DFT results

crystal & symmetry & case & theory & result & expt. \\
\hline
Sn3SSeTe & C2 & - & r2SCAN & unit-cell edge length a 7.446 Å; cell parameter along the b axis 13.23 Å; unit-cell edge length c 4.244 Å; ρ$_{calc}$ 5.747 g cm⁻³; mean nearest-neighbour distance 2.866 Å & - \\
Fe4PtPdNi2 & Cmmm & at 10 GPa & PBEsol & unit-cell edge length a 5.126 Å; cell parameter along the b axis 10.17 Å; unit-cell edge length c 3.558 Å; ρ$_{calc}$ 11.51 g cm⁻³; mean nearest-neighbour distance 2.441 Å; minimum distance from Pt to its nearest neighbors 2.543 Å & - \\
FeCoB2 & Amm2 & - & PBEsol & unit-cell edge length a 3.001 Å; cell parameter along the b axis 2.830 Å; unit-cell edge length c 7.256 Å; ρ$_{calc}$ 7.351 g cm⁻³; mean nearest-neighbour distance 1.959 Å & - \\
SnSi$_8$C & R3m & uniaxially strained by -2.4% along [11$\bar{2}$0] & r2SCAN & unit-cell edge length a 3.786 Å; unit-cell edge length c 47.15 Å; ρ$_{calc}$ 3.077 g cm⁻³; mean nearest-neighbour distance 2.238 Å; minimum distance from Sn to its nearest neighbors 2.476 Å; maximum distance from Sn to its first-shell neighbors 2.578 Å & - \\
Pd2B & Pnnm & - & r2SCAN & unit-cell edge length a 4.718 Å; cell parameter along the b axis 5.134 Å; unit-cell edge length c 3.154 Å; ρ$_{calc}$ 9.721 g cm⁻³; mean nearest-neighbour distance 2.112 Å; minimum distance from Pd to its nearest neighbors 2.112 Å & a = 4.692, b = 5.127, c = 3.11 Å (diffraction, on the paper's own axes), density = 9.93 g/cm³ (anti-CaCl2 type, calculated from lattice constants, X-ray) \\
Ru-Co-Cu-Al compound RuCo$_2$CuAl$_4$ & I4/mmm & (001) in-plane biaxial strain of -1.5% & r2SCAN & unit-cell edge length a 3.886 Å; unit-cell edge length c 12.72 Å; ρ$_{calc}$ 6.748 g cm⁻³; mean nearest-neighbour distance 2.445 Å; minimum distance from Co to its nearest neighbors 2.398 Å; maximum distance from Co to its first-shell neighbors 2.479 Å & - \\
Pd-Cu-Au-In compound Pd$_6$CuAuIn$_2$ & P$\bar{1}$ & (001) in-plane biaxial strain of -1.6% & r2SCAN & unit-cell edge length a 4.649 Å; cell parameter along the b axis 7.515 Å; unit-cell edge length c 9.577 Å; ρ$_{calc}$ 12.10 g cm⁻³; mean nearest-neighbour distance 2.693 Å; minimum distance from Cu to its nearest neighbors 2.653 Å & - \\
BiO2 & C2/c & +2% biaxial strain in the (001) plane & r2SCAN & unit-cell edge length a 12.67 Å; cell parameter along the b axis 5.285 Å; unit-cell edge length c 5.521 Å; ρ$_{calc}$ 9.148 g cm⁻³; mean nearest-neighbour distance 2.124 Å; minimum distance from Bi to its nearest neighbors 2.110 Å & BiO2 (C2/c): a = 12.367, b = 5.118, c = 5.567 Å (powder diffraction, on the paper's own axes) \\
In$_3$Al$_2$Sb$_3$As$_2$ & Cm & at a pressure of 1.5 GPa & HSE06 & unit-cell edge length a 14.43 Å; cell parameter along the b axis 4.347 Å; unit-cell edge length c 10.60 Å; ρ$_{calc}$ 5.239 g cm⁻³; mean nearest-neighbour distance 2.565 Å; minimum distance from As to its nearest neighbors 2.444 Å & - \\
C27H22N2O & P-1 & at 3 GPa & rVV10 & unit-cell edge length a 6.841 Å; cell parameter along the b axis 10.03 Å; unit-cell edge length c 12.42 Å; ρ$_{calc}$ 1.599 g cm⁻³; mean nearest-neighbour distance 1.148 Å; minimum distance from C to its nearest neighbors 1.080 Å & C27H22N2O (P-1): a = 7.498, b = 10.505, c = 12.782 Å (single crystal, 110 K, single-crystal X-ray diffraction, on the paper's own axes) \\
Sn$_3$GeSi$_8$ & Cm & uniaxially strained by -0.75% along [001] & r2SCAN & unit-cell edge length a 11.20 Å; cell parameter along the b axis 4.023 Å; unit-cell edge length c 13.41 Å; ρ$_{calc}$ 3.590 g cm⁻³; mean nearest-neighbour distance 2.418 Å; minimum distance from Sn to its nearest neighbors 2.507 Å & - \\
CN$_2$OSe$_2$ & P2$_1$2$_1$2$_1$ & - & r2SCAN+D3(BJ) & unit-cell edge length a 4.430 Å; cell parameter along the b axis 9.121 Å; unit-cell edge length c 10.79 Å; ρ$_{calc}$ 3.259 g cm⁻³; mean nearest-neighbour distance 1.530 Å; minimum distance from C to its nearest neighbors 1.165 Å & - \\